When Nb₂S₃Te (space group Pmn2₁) is calculated with PBE+D3(BJ), the mean atomic volume is 21 Å^3/atom.

We ran WC on the (11-20) surface of Ga2AlNP2 (space group P3m1) (3.6 Å film) (remark: doubtful: it includes the strain energy of another functional's geometry) and found that its surface energy γ is 0.5 J m⁻².

We ran DFT (PBE) on the GaMnGe(100) surface (space group P4/nmm) (9.9 Å film) and found that its surface energy γ is 1.1 J m⁻².

We ran DFT (PBE) on the TiS(101̄0) surface (space group P6₃/mmc) (8.3 Å film) and found that its WF is 3.6 eV.

When TaNb5S4O4 (space group Pm) is calculated with DFT (PBE), the density ρ is 5.878 g cm⁻³, the avg. NN distance rNN is 2.241 Å, the a is 8.999 Å, the cell length b is 3.156 Å, the length of lattice vector c is 9.148 Å and the angle between the a and c axes of the conventional cell is 114.4 degrees.

Experimentally, TiO2 (anatase, I41/amd) has an electron affinity of 3.9 eV. When the (110) surface of anatase TiO2 (space group I41/amd) (6.7 Å film) is calculated with PBE+U, the electron affinity is 3.9 eV.

We ran DFT (PBE) on ZrSnO4 (space group I41/amd) and found that its a is 6.861 Å, its length of lattice vector c is 6.890 Å, its density ρ is 5.610 g cm⁻³, its avg. NN distance rNN is 1.988 Å and its mean interatomic distance between tin and its 4 nearest neighbouring atoms is 1.959 Å.

In experiments on RuO2 (P42/mnm), the formation enthalpy is -72.8 kcal/mol, or -1.05 eV/atom (298 K). We ran DFT (PBEsol) on RuO2 (space group P42/mnm) and found that its formation energy is -1.1 eV atom⁻¹.

We ran DFT (PBE) on the (100) surface of Ba4In2S5Te2 (space group P4/mbm) (12.7 Å film) and found that its avg. NN distance rNN is 2.760 Å, its z_max − z_min of the slab's atomic positions is 11.58 Å and its shortest interatomic distance d_min is 2.437 Å.

We ran PBE+D3(BJ) on substitutional As on the Te site (site 3 of 5) in Mo₂W₂Se₃Te₅ (space group Pm) (1 in 10) and found that its DOS within ~0.4 eV of EF is 0.327 states/eV per atom.

When substitutional Mo on the W site in a sheet of WS₂ (1 in 12) is calculated with DFT (r2SCAN), the ionization potential is 6.0 eV.

We ran r2SCAN+rVV10 on substitutional S on the Te site (site 5 of 7) in GeBi₂Sb₂Te₇ (space group P3m1) (1 in 21) (remark: doubtful: it includes the strain energy of another functional's geometry) and found that its substitution energy E_sub is -0.1 eV.

When AlCu₅ (space group P2/m) is calculated with DFT (PBE), the mean atomic volume is 12 Å^3/atom.

When a (100) film of Ag3Sn (about 7 Å thick, with Ni for the outermost Ag) is calculated with DFT (PBE) (remark: doubtful), the DOS within ~0.2 eV of EF is 0.811 states/eV per atom.

When substitutional Ga on the Sn site in romarchite (SnO) (under -0.75% of biaxial strain in the (001) plane, 1 in 16) is calculated with rVV10, the DOS within ~0.4 eV of EF is 0.096 states/eV per atom.

When GaCuSeTe (space group Cc) is calculated with DFT (PBEsol), the formation energy is -0.3 eV atom⁻¹.

When cubic SrSnO3 (space group Pm-3m) is calculated with PBE+D3(BJ), the Voigt–Reuss–Hill shear modulus is 90.71 GPa, the modulus of elasticity (Hill average) is 221.9 GPa, the elastic stiffness c11 is 267.1 GPa, the elastic stiffness c12 is 66.88 GPa, the elastic stiffness c44 is 84.92 GPa and the νH is 0.223.

We ran DFT (PBE) on oP10-FeB₄ (remark: doubtful) and found that its DOS within ~0.4 eV of EF is 0.321 states/eV per atom.

When Fe0.333Co0.333Ni0.333 (alloy, Fm-3m) is measured, the saturation moment per atom is 1.702 μB (5 K, SQUID magnetometry). When NiCoFe (space group I4mm) is calculated with BLYP, the net magnetic moment μ is 1.6 μB/atom.

We ran MS2 on GeSi2C2Sn (space group P3m1) and found that its DOS within ~0.4 eV of EF is 0.092 states/eV per atom.

We ran PET-OMat-S (machine-learned potential) on Zr₂BC (space group R3̄m) and found that its elastic stiffness c44 is 131.0 GPa, its νH is 0.269, its vL (polycrystal) is 7.115 km/s, its speed of sound (shear waves, polycrystal) is 3.998 km/s and its Debye characteristic temperature from elastic data is 551.7 K.

Measurements on WSi2 (I4/mmm) find a work function of 4.7 eV (300 K). We ran HSEsol on the (11-20) surface of hexagonal WSi2 (space group P6222) (5.3 Å film) and found that its WF is 4.7 eV.

When neutral O in an interstitial position in ZnCu₂Zr₃ (space group Fd3̄m) (24-atom cell) is calculated with DFT (PBEsol), the DOS within ~0.4 eV of EF is 0.942 states/eV per atom.

We ran WC on a sheet of MoSTe (space group R3m) (1 layer) (remark: doubtful) and found that its ionization potential is 4.5 eV.

Experiment gives GeO2 (P42/mnm) a = 4.39, c = 2.86 Å (rutile) and a density of 6.24 g/cm³ (tetragonal). When argutite (GeO₂) is calculated with DFT (PBE), the a is 4.487 Å, the length of lattice vector c is 2.905 Å, the density ρ is 5.940 g cm⁻³, the avg. NN distance rNN is 1.899 Å and the shortest interatomic distance d_min is 1.899 Å.

We ran PBE+D4 on BaLi₄N₂ (space group I4₁/amd) (remark: doubtful: it includes the strain energy of another functional's geometry) and found that its formation energy is -0.5 eV atom⁻¹.

When SnZrS₄ (space group P2/m) is calculated with hybrid DFT (HSE06), the computed direct band gap is 1.314 eV.

When the AlSc₂N₃(101̄0) surface (space group P3̄m1) (10.7 Å film) is calculated with DFT (PBE), the electron affinity is 2.9 eV.

We ran DFT (PBE) on the (110) surface of fluorite-type CoSi2 (space group Fm-3m) (3.8 Å film) and found that its DOS within ~0.2 eV of EF is 0.641 states/eV per atom.

When Al4As3Sb (space group Amm2) is calculated with DFT (PBE), the a is 4.144 Å, the cell length b is 8.290 Å, the length of lattice vector c is 11.71 Å, the density ρ is 3.750 g cm⁻³, the avg. NN distance rNN is 2.510 Å and the mean interatomic distance between arsenic and its 4 nearest neighbouring atoms is 2.510 Å.

We ran PBE+D3(BJ) on GaIn₃TeSe₃ (space group P3m1) and found that its formation energy is -0.4 eV atom⁻¹.

When a neutral vacant Mg site in ZnMgGe₂O₆ (space group R3) (40-atom cell) is calculated with PBEsol+D3(BJ), the cell spin magnetic moment is 2 μ_B and the maximum local spin moment is 0.202 μ_B.